DFT results

demicheleite-(I) (bismuth thioiodide) [#62]
functional: an optimally tuned hybrid with spin-orbit coupling
theoretical band gap: 1.93 eV
experimental value: band gap = 1.59 eV

trigonal As2Ga2Na2O7 [#147]
functional: r2SCAN+rVV10
theoretical band gap: 4.35 eV

monoclinic AsLiO7P2 [#4]
functional: DD-r2SCANH with spin-orbit coupling
theoretical band gap: 8.30 eV

trigonal Ba2Br3CdI3 [#157]
functional: DFT-HSE06
theoretical band gap: 3.00 eV

tetragonal AlBCdO4 [#82]
functional: DFT-r2SCAN
theoretical band gap: 3.71 eV

tetragonal LiTe2Tl [#122]
functional: r2SCAN+rVV10
theoretical band gap: 1.05 eV

tetragonal thallium(I) tetrachlorogallate [#88]
functional: an optimally tuned hybrid with spin-orbit coupling
theoretical band gap: 6.59 eV

orthorhombic barium thorium oxide [#62]
functional: DFT-r2SCAN
theoretical band gap: 4.71 eV

K5Ti3O6F5 [P21]
functional: DFT-HSE06
theoretical band gap: 2.80 eV

monoclinic InNa3O8P2 [#14]
functional: DFT-HSE06
theoretical band gap: 5.51 eV

Na3LuTiO5 [C2]
functional: DFT-HSE06
theoretical band gap: 5.31 eV

orthorhombic BaPRb [#62]
functional: DFT-HSE06
theoretical band gap: 1.90 eV

rhombohedral Li7S6Sb [#146]
functional: DFT-HSE06
theoretical band gap: 1.81 eV

Na2Li2Cu2Se3 [Immm]
functional: DFT-HSE06
theoretical band gap: 1.61 eV

orthorhombic Cd2MgSr [#63]
functional: DFT-PBE
theoretical band gap: 0.00 eV

monoclinic K2O3Pt [#12]
functional: DFT-HSE06
theoretical band gap: 2.54 eV